Relaxed structures from a DFT study of interstitial Fe in Si2CN4 (Aea2)

They can include metastable forms and reference structures, such as a clean host or a free molecule. Learned potentials proposed many of the starting structures, and made any amorphous part.

A periodic cell (C12FeN48Si24, charge +2, atomic moments summing to 3.8 μB), relaxed in r2SCAN with forces of up to 0.22 eV/Å left:
85
Lattice="10.9346 0 0 5.4673 -6.963 -7.2743 5.4673 6.963 -7.2743" pbc="T T T"
C 11.042 -0.046 -14.362
C 16.257 0.05 -14.334
N 13.679 -1.199 -12.225
C 13.61 -0.008 -11.904
C 19.177 0.085 -11.882
N 19.019 1.279 -11.873
N 19.343 -1.109 -11.837
N 13.52 1.163 -11.687
Si 7.652 -4.14 -9.758
Si 13.154 -4.127 -9.669
Si 10.395 -2.822 -9.684
Si 15.885 -2.806 -9.689
Si 11.471 2.801 -9.677
Si 16.921 2.803 -9.726
Si 8.716 4.115 -9.691
Si 14.211 4.177 -9.694
C 16.428 -0.011 -9.485
N 16.499 1.191 -9.496
N 10.693 -1.189 -9.368
N 16.354 -1.214 -9.422
C 10.901 -0.001 -9.385
N 11.105 1.19 -9.341
N 17.08 -3.844 -8.959
N 14.353 -3.102 -8.954
N 10.247 3.809 -8.958
N 15.732 3.788 -8.954
N 11.627 -3.78 -8.942
N 8.89 -3.284 -8.943
N 7.519 3.103 -8.949
N 12.985 3.215 -8.949
Si 5.958 -4.159 -7.274
Si 11.502 -4.113 -7.269
Si 8.701 -2.932 -7.27
Si 14.217 -2.727 -7.275
Si 7.651 2.651 -7.287
Si 13.17 2.909 -7.269
Si 15.939 4.108 -7.286
Si 10.378 4.177 -7.297
N 5.796 5.691 -7.084
Fe 7.968 5.694 -7.086
N 10.25 5.899 -7.059
N 5.49 -5.819 -7.045
N 11.233 -5.806 -7.011
N 8.236 -1.33 -7.002
N 13.917 -1.088 -7
C 8.175 -0.13 -7.025
C 13.71 0.102 -6.993
N 8.113 1.078 -6.985
N 13.507 1.292 -6.922
N 8.838 3.737 -6.554
N 7.506 -3.956 -6.517
N 12.989 -3.691 -6.526
N 10.222 -3.24 -6.521
N 15.719 -3.168 -6.512
N 6.151 3.065 -6.517
N 11.651 3.35 -6.533
N 14.399 3.915 -6.542
Si 13.139 -4.071 -4.857
Si 10.391 -2.78 -4.865
Si 11.47 2.886 -4.88
Si 7.662 -4.155 -4.804
Si 4.956 -2.804 -4.832
Si 5.982 2.79 -4.812
Si 8.713 4.094 -4.839
Si 14.226 4.233 -4.849
N 10.73 -1.133 -4.681
C 10.903 0.062 -4.717
N 11.073 1.258 -4.706
N 5.414 -1.206 -4.578
C 5.505 -0.005 -4.551
N 5.599 1.194 -4.447
N 6.134 -3.833 -4.089
N 11.625 -3.724 -4.103
N 8.879 -3.157 -4.101
N 3.409 -3.086 -4.096
N 7.509 3.175 -4.078
N 12.977 3.259 -4.13
N 4.794 3.824 -4.101
N 10.235 3.834 -4.107
N 2.515 1.126 -2.419
C 2.651 -0.041 -2.236
C 8.264 0.039 -2.156
N 8.421 -1.157 -2.123
N 8.123 1.236 -2.112
N 2.749 -1.238 -1.915

A periodic cell (C12FeN48Si24, charge +4, atomic moments summing to 2.2 μB), relaxed in r2SCAN with forces of up to 0.21 eV/Å left:
85
Lattice="10.9346 0 0 5.4673 -6.963 -7.2743 5.4673 6.963 -7.2743" pbc="T T T"
C 10.959 0.005 -14.256
C 16.449 0.007 -14.294
C 19.135 -0.017 -11.909
C 13.698 0.132 -11.856
N 18.987 1.177 -11.938
N 13.582 1.319 -11.862
N 19.273 -1.214 -11.829
N 13.818 -1.074 -11.776
Si 7.666 -4.199 -9.698
Si 13.128 -4.096 -9.712
Si 15.859 -2.877 -9.707
Si 10.393 -2.812 -9.717
N 16.282 -1.264 -9.65
Si 16.926 2.743 -9.681
Si 11.478 2.825 -9.713
Si 8.718 4.09 -9.685
Si 14.235 4.162 -9.703
C 16.386 -0.063 -9.559
C 10.979 -0.011 -9.468
N 11.171 1.179 -9.453
N 10.797 -1.207 -9.412
N 16.491 1.13 -9.42
N 11.619 -3.827 -8.989
N 17.065 -3.845 -8.967
N 8.872 -3.179 -8.97
N 12.995 3.236 -8.972
N 10.25 3.779 -8.956
N 15.744 3.799 -8.965
N 14.341 -3.183 -8.948
N 7.54 3.03 -8.935
Si 6.001 -4.143 -7.271
Si 11.493 -4.143 -7.294
Si 8.749 -2.814 -7.304
Si 14.199 -2.786 -7.276
Si 13.142 2.854 -7.308
Si 10.401 4.187 -7.308
Si 15.882 4.152 -7.288
Si 7.673 2.813 -7.248
N 8.483 -1.097 -7.051
N 11.276 -5.791 -7.046
N 13.912 -1.139 -7.048
C 13.681 0.043 -7.047
N 13.432 1.222 -6.964
N 5.294 5.778 -6.982
N 5.703 -5.77 -6.92
N 10.702 5.799 -6.931
C 8.323 0.055 -6.827
N 11.627 3.223 -6.555
N 7.495 -3.68 -6.53
N 12.971 -3.716 -6.524
N 10.249 -3.204 -6.546
N 15.698 -3.192 -6.529
N 8.222 1.268 -6.499
N 6.142 3.142 -6.55
N 14.37 3.782 -6.532
N 8.868 3.853 -6.548
Si 13.131 -4.161 -4.861
Si 7.67 -4.031 -4.856
Si 10.432 -2.893 -4.866
Si 5.941 2.795 -4.887
Si 11.503 2.824 -4.915
Si 14.19 4.143 -4.854
Si 8.703 4.346 -4.918
Si 4.907 -2.819 -4.842
N 10.906 -1.22 -4.672
C 10.925 -0.04 -4.71
N 10.811 1.207 -4.708
N 5.221 -1.175 -4.616
C 5.456 0 -4.604
Fe 8.942 1.827 -4.642
N 5.727 1.179 -4.534
N 7.537 3.211 -4.18
N 11.616 -3.841 -4.085
N 6.158 -3.745 -4.107
N 3.402 -3.204 -4.094
N 8.899 -3.053 -4.119
N 12.964 3.132 -4.116
N 10.127 3.617 -4.136
N 4.78 3.783 -4.119
N 8.3 1.259 -2.756
C 8.364 0.056 -2.431
N 8.453 -1.101 -2.184
C 2.702 -0.066 -2.179
N 2.579 1.137 -2.205
N 2.808 -1.267 -2.102

A periodic cell (C12FeN48Si24, charge +4, atomic moments summing to 3.9 μB), relaxed in r2SCAN with forces of up to 0.18 eV/Å left:
85
Lattice="10.9346 0 0 5.4673 -6.963 -7.2743 5.4673 6.963 -7.2743" pbc="T T T"
C 16.41 0.021 -14.308
C 10.972 -0.001 -14.245
N 18.969 1.162 -12
C 19.135 -0.027 -11.926
C 13.745 0.149 -11.855
N 13.629 1.337 -11.892
N 19.294 -1.219 -11.809
N 13.876 -1.054 -11.749
Si 7.666 -4.217 -9.708
Si 13.13 -4.062 -9.712
Si 15.883 -2.868 -9.699
Si 10.384 -2.813 -9.718
Si 16.924 2.74 -9.683
Si 11.478 2.829 -9.71
Si 8.707 4.082 -9.689
Si 14.237 4.161 -9.691
N 16.334 -1.26 -9.625
C 16.407 -0.059 -9.522
C 10.961 -0.003 -9.481
N 10.753 -1.194 -9.445
N 16.489 1.136 -9.371
N 11.173 1.184 -9.45
N 17.071 -3.872 -8.961
N 11.621 -3.802 -8.982
N 8.873 -3.209 -8.978
N 12.995 3.232 -8.966
N 10.241 3.779 -8.96
N 15.746 3.795 -8.961
N 14.358 -3.179 -8.941
N 7.541 3.023 -8.938
Si 6.008 -4.146 -7.263
Si 11.471 -4.126 -7.29
Si 8.74 -2.821 -7.324
Si 14.203 -2.794 -7.27
Si 7.664 2.821 -7.254
Si 13.129 2.85 -7.299
Si 15.875 4.148 -7.284
Si 10.396 4.188 -7.309
N 8.41 -1.11 -7.157
N 13.968 -1.131 -7.066
C 13.702 0.043 -7.05
N 11.19 -5.764 -7.039
N 13.42 1.215 -6.958
N 5.298 5.774 -6.973
N 10.706 5.802 -6.968
N 5.728 -5.779 -6.906
C 8.275 0.04 -6.915
N 8.194 1.245 -6.562
N 11.617 3.227 -6.552
N 7.498 -3.674 -6.525
N 12.955 -3.708 -6.528
N 10.236 -3.168 -6.542
N 15.697 -3.207 -6.523
N 6.135 3.144 -6.547
N 8.871 3.836 -6.518
N 14.359 3.784 -6.537
Si 13.132 -4.164 -4.87
Si 7.678 -4.026 -4.852
Si 10.44 -2.868 -4.861
Si 5.952 2.813 -4.878
Si 11.493 2.845 -4.904
Si 14.187 4.133 -4.856
Si 8.72 4.354 -4.886
Si 4.91 -2.819 -4.843
N 10.955 -1.206 -4.679
C 10.973 -0.022 -4.718
N 10.826 1.219 -4.702
N 5.204 -1.159 -4.638
C 5.494 0.004 -4.611
Fe 8.842 1.658 -4.648
N 5.835 1.169 -4.53
N 7.53 3.253 -4.164
N 11.617 -3.844 -4.09
N 6.165 -3.728 -4.098
N 3.412 -3.219 -4.093
N 8.897 -3.026 -4.115
N 12.966 3.132 -4.116
N 10.154 3.661 -4.119
N 4.764 3.759 -4.11
N 8.252 1.242 -2.722
C 8.328 0.049 -2.353
C 2.69 -0.08 -2.192
N 2.601 1.124 -2.222
N 2.763 -1.285 -2.116
N 8.453 -1.104 -2.104

A periodic cell (C12FeN48Si24, atomic moments summing to 2.2 μB), relaxed in r2SCAN with forces of up to 0.27 eV/Å left:
85
Lattice="10.9346 0 0 5.4673 -6.963 -7.2743 5.4673 6.963 -7.2743" pbc="T T T"
C 11.41 -0.025 -14.369
C 16.404 0.003 -14.331
N 13.733 -1.122 -12.357
C 13.634 0.059 -12.038
C 19.143 0.04 -11.874
N 19.28 -1.159 -11.834
N 18.999 1.238 -11.844
N 13.534 1.216 -11.727
Si 7.646 -4.229 -9.7
Si 13.146 -4.099 -9.711
Si 10.377 -2.839 -9.697
Si 15.877 -2.803 -9.698
Si 11.479 2.802 -9.696
Si 16.913 2.826 -9.712
Si 8.719 4.142 -9.668
Si 14.208 4.189 -9.684
C 16.369 0.02 -9.482
N 16.459 1.221 -9.461
N 10.71 -1.202 -9.422
N 16.268 -1.18 -9.447
C 10.928 -0.016 -9.449
N 11.147 1.17 -9.416
N 11.627 -3.776 -8.954
N 17.068 -3.801 -8.959
N 8.877 -3.255 -8.955
N 14.349 -3.121 -8.955
N 7.517 3.09 -8.972
N 10.249 3.758 -8.959
N 12.989 3.204 -8.949
N 15.73 3.826 -8.945
Si 5.961 -4.225 -7.282
Si 11.479 -4.133 -7.277
Si 8.704 -2.895 -7.287
Si 14.217 -2.789 -7.269
Si 7.65 2.72 -7.294
Si 13.16 2.856 -7.269
Si 10.405 4.135 -7.298
Si 15.916 4.157 -7.257
Fe 7.616 5.855 -7.269
N 5.46 -5.826 -7.073
N 11.156 -5.777 -7.021
N 8.292 -1.27 -7.03
N 13.871 -1.154 -6.996
C 8.201 -0.072 -7.041
C 13.706 0.04 -7.018
N 8.121 1.134 -6.987
N 13.547 1.237 -6.982
N 5.654 5.687 -6.96
N 10.703 5.78 -7.029
N 8.849 3.776 -6.585
N 7.502 -3.872 -6.522
N 12.98 -3.739 -6.521
N 10.23 -3.203 -6.53
N 15.721 -3.186 -6.518
N 6.128 3.055 -6.538
N 11.627 3.201 -6.529
N 14.363 3.86 -6.527
Si 10.393 -2.787 -4.866
Si 8.718 4.18 -4.903
Si 7.667 -4.12 -4.832
Si 13.136 -4.103 -4.843
Si 4.937 -2.804 -4.847
Si 5.994 2.811 -4.839
Si 11.449 2.856 -4.849
Si 14.186 4.175 -4.837
N 10.775 -1.154 -4.655
N 5.36 -1.185 -4.616
C 5.521 0.007 -4.562
C 10.898 0.046 -4.641
N 11.007 1.247 -4.578
N 5.705 1.195 -4.447
N 6.144 -3.793 -4.097
N 11.611 -3.749 -4.106
N 3.403 -3.103 -4.09
N 8.878 -3.127 -4.097
N 12.964 3.19 -4.099
N 7.5 3.277 -4.104
N 4.77 3.786 -4.107
N 10.226 3.865 -4.125
C 8.237 0.047 -2.202
N 2.52 1.103 -2.244
N 8.096 1.242 -2.239
N 8.375 -1.15 -2.119
N 2.852 -1.259 -1.832
C 2.57 -0.014 -1.696

A periodic cell (C12FeN48Si24, atomic moments summing to 3.6 μB), relaxed in r2SCAN with forces of up to 0.23 eV/Å left:
85
Lattice="10.9346 0 0 5.4673 -6.963 -7.2743 5.4673 6.963 -7.2743" pbc="T T T"
C 11.347 0.025 -14.373
C 16.396 0 -14.327
N 13.75 -1.138 -12.339
C 13.644 0.033 -11.975
C 19.154 0.052 -11.873
N 19.309 -1.144 -11.835
N 18.992 1.247 -11.841
N 13.53 1.188 -11.668
Si 7.657 -4.251 -9.723
Si 13.154 -4.103 -9.701
Si 10.376 -2.843 -9.684
Si 15.894 -2.819 -9.693
Si 11.476 2.802 -9.686
Si 16.915 2.815 -9.714
Si 8.71 4.152 -9.665
Si 14.21 4.181 -9.695
C 16.39 0.002 -9.485
N 16.466 1.205 -9.477
N 10.686 -1.2 -9.398
N 16.302 -1.199 -9.439
C 10.914 -0.015 -9.427
N 11.143 1.17 -9.395
N 17.077 -3.834 -8.954
N 7.516 3.087 -8.969
N 10.247 3.767 -8.959
N 11.635 -3.774 -8.947
N 8.88 -3.283 -8.948
N 14.359 -3.123 -8.95
N 12.99 3.211 -8.947
N 15.726 3.809 -8.95
Si 5.937 -4.234 -7.27
Si 11.489 -4.136 -7.272
Si 8.693 -2.931 -7.281
Si 14.222 -2.767 -7.266
Si 7.649 2.697 -7.295
Si 13.172 2.877 -7.267
Si 10.394 4.13 -7.296
Si 15.93 4.171 -7.271
Fe 7.683 6.153 -7.217
N 5.326 -5.803 -7.038
N 11.202 -5.792 -7.016
N 8.243 -1.319 -7.014
N 13.873 -1.132 -7.006
C 8.147 -0.119 -7.045
C 13.718 0.064 -7.018
N 8.046 1.085 -7.016
N 13.567 1.261 -6.975
N 5.687 5.711 -7.037
N 10.619 5.792 -7.024
N 8.874 3.699 -6.562
N 7.504 -3.94 -6.518
N 12.985 -3.721 -6.52
N 10.224 -3.225 -6.526
N 15.729 -3.15 -6.517
N 6.141 3.084 -6.529
N 11.641 3.23 -6.535
N 14.38 3.883 -6.534
Si 10.39 -2.792 -4.865
Si 11.463 2.86 -4.861
Si 8.728 4.144 -4.903
Si 7.653 -4.146 -4.817
Si 13.14 -4.094 -4.844
Si 4.939 -2.795 -4.839
Si 5.995 2.818 -4.834
Si 14.196 4.189 -4.841
N 10.752 -1.153 -4.669
C 10.893 0.046 -4.669
N 5.365 -1.185 -4.565
N 11.016 1.247 -4.627
C 5.525 0.009 -4.548
N 5.712 1.198 -4.469
N 6.133 -3.806 -4.091
N 11.615 -3.746 -4.105
N 3.405 -3.103 -4.087
N 8.873 -3.148 -4.107
N 12.967 3.214 -4.107
N 7.504 3.269 -4.094
N 4.775 3.795 -4.099
N 10.233 3.849 -4.119
N 2.572 1.074 -2.426
C 8.249 0.044 -2.207
N 8.104 1.239 -2.232
N 8.39 -1.154 -2.136
N 2.812 -1.262 -1.831
C 2.587 0.013 -1.749

A periodic cell (C12FeN48Si24, charge -2), relaxed in r2SCAN with forces of up to 0.17 eV/Å left:
85
Lattice="10.9346 0 0 5.4673 -6.963 -7.2743 5.4673 6.963 -7.2743" pbc="T T T"
C 16.467 -0.083 -14.292
C 13.523 0.147 -12.579
N 13.739 -1.141 -12.534
C 19.174 0.045 -11.855
N 19.233 -1.162 -11.84
N 13.525 1.149 -11.769
N 19.105 1.254 -11.791
Si 7.669 -4.278 -9.707
Si 13.146 -4.125 -9.724
Si 10.392 -2.85 -9.678
Si 15.882 -2.821 -9.689
Si 11.463 2.801 -9.695
Si 16.921 2.841 -9.679
Si 14.183 4.134 -9.704
Si 8.708 4.279 -9.595
N 10.81 -1.223 -9.427
N 16.222 -1.183 -9.386
C 10.937 -0.022 -9.448
C 16.367 0.015 -9.447
N 11.053 1.178 -9.396
N 16.515 1.211 -9.441
N 7.517 3.157 -8.958
N 10.257 3.783 -8.954
N 11.633 -3.815 -8.935
N 17.087 -3.808 -8.949
N 8.882 -3.237 -8.946
N 14.36 -3.186 -8.935
N 12.981 3.153 -8.934
N 15.7 3.818 -8.94
Si 6.06 -4.244 -7.265
Si 11.501 -4.204 -7.255
Si 8.762 -2.834 -7.278
Si 7.618 2.79 -7.283
Si 13.146 2.779 -7.259
Si 10.405 4.067 -7.274
Si 15.818 4.267 -7.258
Si 14.239 -2.873 -7.249
C 8.162 -0.024 -7.072
N 7.742 1.108 -7.054
Fe 7.665 6.658 -7.079
C 5.866 6.754 -7.063
N 6.063 -5.885 -6.987
N 11.227 -5.858 -7.025
N 8.576 -1.158 -7.045
N 13.915 -1.235 -6.962
C 13.708 -0.048 -7.024
N 13.502 1.139 -7.031
N 10.805 5.692 -6.952
N 15.811 5.934 -7.035
N 12.996 -3.792 -6.484
N 7.515 -3.686 -6.495
N 10.266 -3.256 -6.515
N 15.722 -3.304 -6.488
N 11.629 3.119 -6.517
N 6.144 3.292 -6.522
N 8.947 3.556 -6.519
N 14.339 3.738 -6.492
Si 5.989 2.887 -4.859
Si 8.706 4.232 -4.939
Si 7.678 -4.208 -4.847
Si 13.178 -4.091 -4.786
Si 4.954 -2.805 -4.836
Si 10.398 -2.833 -4.848
Si 11.426 2.834 -4.828
Si 14.155 4.16 -4.834
N 5.4 -1.166 -4.715
C 5.522 0.036 -4.685
N 10.786 -1.193 -4.633
C 10.892 0.011 -4.618
N 5.675 1.233 -4.622
N 10.977 1.215 -4.563
N 6.158 -3.776 -4.078
N 11.63 -3.772 -4.083
N 8.89 -3.192 -4.098
N 12.936 3.201 -4.086
N 7.491 3.298 -4.095
N 4.744 3.795 -4.085
N 10.215 3.855 -4.109
N 3.41 -3.028 -4.047
N 2.598 1.058 -2.439
C 8.176 -0.003 -2.262
N 8.081 1.202 -2.266
N 8.253 -1.205 -2.231
N 2.866 -1.196 -1.596
C 2.587 0.097 -1.574

A periodic cell (C12FeN48Si24, charge -2, atomic moments summing to 2 μB), relaxed in r2SCAN with forces of up to 0.18 eV/Å left:
85
Lattice="10.9346 0 0 5.4673 -6.963 -7.2743 5.4673 6.963 -7.2743" pbc="T T T"
C 16.452 -0.064 -14.308
C 11.376 0.073 -14.315
C 13.475 0.092 -12.58
N 13.703 -1.186 -12.372
N 19.297 -1.144 -11.818
C 19.175 0.057 -11.846
N 13.495 1.119 -11.8
N 19.04 1.257 -11.793
Si 7.667 -4.272 -9.703
Si 13.157 -4.116 -9.713
Si 10.393 -2.851 -9.681
Si 15.885 -2.82 -9.706
Si 11.475 2.801 -9.701
Si 16.92 2.832 -9.693
Si 14.204 4.152 -9.712
Si 8.702 4.237 -9.618
C 16.373 0.013 -9.487
N 16.484 1.213 -9.46
N 10.749 -1.215 -9.407
N 16.27 -1.188 -9.447
C 10.944 -0.023 -9.434
N 11.126 1.169 -9.382
N 17.081 -3.804 -8.959
N 7.519 3.113 -8.963
N 10.255 3.767 -8.96
N 11.638 -3.805 -8.937
N 8.888 -3.253 -8.95
N 14.356 -3.141 -8.945
N 12.987 3.197 -8.944
N 15.721 3.827 -8.948
Si 5.937 -4.198 -7.268
Si 11.501 -4.191 -7.261
Si 8.721 -2.916 -7.278
Si 14.209 -2.786 -7.263
Si 7.641 2.732 -7.29
Si 13.191 2.864 -7.267
Si 10.408 4.074 -7.285
Si 15.931 4.26 -7.264
C 8.159 -0.098 -7.062
N 7.858 1.07 -7.066
Fe 7.673 6.348 -7.068
N 11.246 -5.847 -7.024
N 5.333 -5.741 -7.004
N 8.449 -1.266 -7.003
N 13.756 -1.163 -7.036
C 13.701 0.043 -7.048
N 13.643 1.248 -7.004
N 10.751 5.716 -6.987
N 5.515 5.799 -6.969
N 7.479 -3.824 -6.537
N 12.994 -3.758 -6.502
N 10.241 -3.275 -6.522
N 15.723 -3.095 -6.507
N 6.142 3.147 -6.532
N 11.66 3.161 -6.527
N 8.935 3.584 -6.54
N 14.376 3.877 -6.526
Si 7.659 -4.246 -4.862
Si 10.377 -2.842 -4.86
Si 8.708 4.201 -4.925
Si 13.16 -4.086 -4.811
Si 4.943 -2.784 -4.816
Si 11.459 2.834 -4.846
Si 6.003 2.851 -4.849
Si 14.191 4.183 -4.837
N 10.731 -1.193 -4.663
C 10.901 0.003 -4.654
C 5.511 0.026 -4.558
N 11.048 1.201 -4.612
N 5.37 -1.171 -4.511
N 5.684 1.217 -4.549
N 6.142 -3.802 -4.097
N 11.62 -3.764 -4.094
N 8.868 -3.202 -4.108
N 3.398 -3.057 -4.062
N 7.51 3.243 -4.097
N 12.97 3.201 -4.099
N 4.772 3.797 -4.091
N 10.227 3.823 -4.119
N 2.591 1.063 -2.382
N 8.346 -1.178 -2.195
C 8.229 0.022 -2.231
N 8.1 1.221 -2.233
N 2.825 -1.227 -1.695
C 2.583 0.071 -1.562

A periodic cell (C12FeN48Si24, charge -4), relaxed in r2SCAN with forces of up to 0.28 eV/Å left:
85
Lattice="10.9346 0 0 5.4673 -6.963 -7.2743 5.4673 6.963 -7.2743" pbc="T T T"
C 16.409 -0.092 -14.306
C 11.384 0.08 -14.289
C 13.501 0.092 -12.718
N 13.701 -1.187 -12.299
N 13.572 1.136 -11.899
N 19.251 -1.184 -11.806
C 19.162 0.02 -11.841
N 19.039 1.221 -11.775
Si 7.675 -4.285 -9.671
Si 13.155 -4.13 -9.72
Si 10.407 -2.856 -9.681
Si 15.877 -2.816 -9.713
Si 11.496 2.8 -9.721
Si 16.933 2.848 -9.675
Si 14.219 4.138 -9.718
Si 8.706 4.28 -9.598
N 16.186 -1.16 -9.456
C 10.999 -0.036 -9.464
C 16.328 0.036 -9.484
N 10.84 -1.232 -9.427
N 11.149 1.159 -9.415
N 16.471 1.232 -9.437
N 17.094 -3.741 -8.954
N 8.892 -3.193 -8.959
N 7.543 3.091 -8.97
N 10.268 3.728 -8.963
N 11.639 -3.824 -8.932
N 14.358 -3.171 -8.939
N 13.004 3.181 -8.943
N 15.728 3.84 -8.944
Si 5.96 -4.184 -7.265
Si 11.504 -4.228 -7.256
Si 8.756 -2.854 -7.286
Si 14.21 -2.826 -7.256
Si 7.628 2.775 -7.285
Si 13.193 2.836 -7.267
Si 10.404 4.044 -7.288
Si 15.911 4.343 -7.255
C 8.186 -0.043 -7.058
C 13.656 -0.005 -7.064
Fe 7.605 6.411 -7.074
N 11.229 -5.878 -7.03
N 5.353 -5.681 -6.955
N 8.618 -1.171 -7.021
N 13.696 -1.212 -7.039
N 7.752 1.082 -7.044
N 13.603 1.199 -7.035
N 10.791 5.675 -6.983
N 16.083 5.93 -6.976
N 13.005 -3.808 -6.49
N 7.486 -3.693 -6.538
N 10.262 -3.283 -6.521
N 15.733 -3.055 -6.513
N 11.663 3.125 -6.523
N 6.141 3.214 -6.531
N 8.975 3.501 -6.516
N 14.38 3.807 -6.513
Si 7.686 -4.253 -4.899
Si 10.395 -2.863 -4.854
Si 6.01 2.869 -4.864
Si 8.704 4.227 -4.938
Si 13.184 -4.111 -4.794
Si 4.952 -2.785 -4.82
Si 11.465 2.821 -4.833
Si 14.19 4.148 -4.839
C 10.921 -0.018 -4.65
N 10.783 -1.218 -4.647
C 5.495 0.037 -4.577
N 5.64 1.232 -4.589
N 11.036 1.183 -4.626
N 5.377 -1.163 -4.518
N 6.168 -3.783 -4.107
N 11.638 -3.782 -4.089
N 8.882 -3.194 -4.114
N 3.42 -3.081 -4.055
N 7.518 3.215 -4.103
N 12.98 3.168 -4.089
N 4.775 3.794 -4.086
N 10.232 3.799 -4.116
N 2.603 1.089 -2.289
N 8.294 -1.199 -2.24
C 8.205 0.003 -2.241
N 8.086 1.202 -2.222
N 2.855 -1.214 -1.729
C 2.574 0.091 -1.417

A periodic cell (C12FeN48Si24, charge -4, atomic moments summing to 3.5 μB), relaxed in r2SCAN with forces of up to 0.30 eV/Å left:
85
Lattice="10.9346 0 0 5.4673 -6.963 -7.2743 5.4673 6.963 -7.2743" pbc="T T T"
C 11.648 -0.028 -14.35
C 15.743 0.096 -14.339
C 13.657 -0.006 -12.321
C 19.154 0.03 -11.889
N 19.367 -1.156 -11.846
N 18.946 1.216 -11.83
N 13.809 -1.166 -11.701
N 13.512 1.135 -11.682
Si 7.661 -4.268 -9.732
Si 13.128 -4.137 -9.698
Si 10.379 -2.857 -9.691
Si 15.878 -2.847 -9.691
Si 11.457 2.809 -9.687
Si 16.927 2.82 -9.7
Si 14.204 4.133 -9.702
Si 8.71 4.227 -9.662
C 16.404 -0.02 -9.476
N 16.555 1.177 -9.479
N 10.692 -1.204 -9.444
N 16.281 -1.218 -9.394
C 10.907 -0.016 -9.45
N 11.09 1.174 -9.374
N 17.086 -3.826 -8.954
N 8.872 -3.246 -8.953
N 7.512 3.142 -8.958
N 10.235 3.769 -8.955
N 11.622 -3.777 -8.943
N 14.353 -3.187 -8.937
N 12.976 3.19 -8.942
N 15.71 3.769 -8.945
Si 5.976 -4.28 -7.27
Si 11.403 -4.23 -7.262
Si 8.698 -2.877 -7.279
Si 14.196 -2.836 -7.263
Si 7.664 2.807 -7.271
Si 13.142 2.874 -7.263
Si 15.957 4.246 -7.273
Si 10.381 4.251 -7.285
N 11.021 -5.796 -7.054
N 8.28 -1.236 -7.063
C 8.173 -0.035 -7.076
N 5.623 5.746 -7.088
N 5.508 -5.86 -7.028
N 13.869 -1.171 -7.022
C 13.684 0.024 -7.043
N 8.062 1.165 -7.035
N 13.503 1.219 -7.008
N 10.781 5.837 -7.042
Fe 8.234 6.668 -7.034
N 7.505 -3.839 -6.523
N 12.942 -3.757 -6.518
N 15.71 -3.209 -6.527
N 10.24 -3.114 -6.537
N 6.121 3.068 -6.537
N 11.614 3.227 -6.543
N 8.87 3.762 -6.517
N 14.387 3.829 -6.535
Si 4.936 -2.862 -4.85
Si 10.367 -2.802 -4.856
Si 6.006 2.795 -4.851
Si 11.45 2.867 -4.873
Si 14.207 4.165 -4.86
Si 7.68 -4.276 -4.838
Si 13.12 -4.116 -4.848
Si 8.698 4.236 -4.837
N 11.05 1.22 -4.703
N 5.338 -1.221 -4.636
N 10.74 -1.168 -4.554
C 5.484 -0.026 -4.596
C 10.909 0.026 -4.643
N 5.655 1.165 -4.518
N 6.149 -3.812 -4.088
N 11.602 -3.757 -4.1
N 3.411 -3.161 -4.091
N 8.86 -3.172 -4.108
N 7.511 3.163 -4.102
N 12.953 3.245 -4.117
N 4.776 3.756 -4.101
N 10.223 3.779 -4.09
N 2.54 1.072 -2.531
N 8.375 -1.194 -2.163
C 8.213 0 -2.189
N 8.053 1.194 -2.196
N 2.872 -1.193 -1.977
C 2.707 0.079 -1.707

A periodic cell (C12FeN48Si24, charge -3, atomic moments summing to 1 μB), relaxed in r2SCAN with forces of up to 0.17 eV/Å left:
85
Lattice="10.9346 0 0 5.4673 -6.963 -7.2743 5.4673 6.963 -7.2743" pbc="T T T"
C 16.454 -0.081 -14.306
C 11.402 0.127 -14.309
C 13.464 0.084 -12.629
N 13.714 -1.191 -12.338
N 19.286 -1.155 -11.803
C 19.171 0.048 -11.841
N 13.518 1.106 -11.811
N 19.034 1.247 -11.791
Si 7.661 -4.293 -9.692
Si 13.161 -4.122 -9.717
Si 10.394 -2.863 -9.679
Si 15.881 -2.814 -9.715
Si 11.486 2.793 -9.702
Si 16.929 2.846 -9.685
Si 14.216 4.141 -9.714
Si 8.708 4.261 -9.61
N 16.218 -1.167 -9.461
C 16.346 0.031 -9.492
N 16.478 1.229 -9.454
N 10.769 -1.227 -9.407
C 10.963 -0.036 -9.432
N 11.144 1.156 -9.375
N 17.086 -3.765 -8.954
N 8.889 -3.257 -8.952
N 7.533 3.11 -8.966
N 10.262 3.747 -8.961
N 11.641 -3.816 -8.937
N 14.359 -3.152 -8.941
N 12.999 3.189 -8.942
N 15.731 3.839 -8.944
Si 5.939 -4.184 -7.266
Si 11.51 -4.207 -7.26
Si 8.728 -2.91 -7.281
Si 14.209 -2.791 -7.261
Si 7.639 2.749 -7.287
Si 13.204 2.866 -7.263
Si 10.405 4.056 -7.286
Si 15.936 4.317 -7.26
C 8.158 -0.086 -7.07
C 13.69 0.038 -7.051
N 7.811 1.068 -7.068
Fe 7.625 6.4 -7.068
N 11.265 -5.866 -7.024
N 5.297 -5.698 -6.997
N 8.496 -1.243 -7.022
N 13.733 -1.169 -7.047
N 13.64 1.243 -7
N 10.758 5.699 -6.984
N 5.422 5.865 -6.993
N 7.48 -3.791 -6.53
N 13 -3.764 -6.492
N 10.247 -3.292 -6.522
N 15.728 -3.059 -6.51
N 6.142 3.177 -6.538
N 11.671 3.156 -6.526
N 8.966 3.522 -6.519
N 14.383 3.87 -6.518
Si 7.666 -4.268 -4.868
Si 10.378 -2.852 -4.861
Si 6.008 2.854 -4.864
Si 8.706 4.208 -4.931
Si 13.172 -4.087 -4.801
Si 4.952 -2.786 -4.814
Si 11.464 2.832 -4.843
Si 14.196 4.173 -4.833
N 10.733 -1.2 -4.669
C 10.903 -0.004 -4.665
C 5.508 0.025 -4.562
N 5.655 1.219 -4.576
N 11.048 1.194 -4.634
N 5.391 -1.176 -4.496
N 6.15 -3.804 -4.095
N 11.628 -3.761 -4.091
N 8.873 -3.212 -4.109
N 3.413 -3.063 -4.06
N 7.513 3.223 -4.102
N 12.974 3.193 -4.094
N 4.778 3.788 -4.089
N 10.232 3.812 -4.121
N 2.552 1.049 -2.367
N 8.327 -1.189 -2.22
C 8.222 0.011 -2.238
N 8.095 1.211 -2.228
N 2.853 -1.223 -1.703
C 2.536 0.067 -1.505
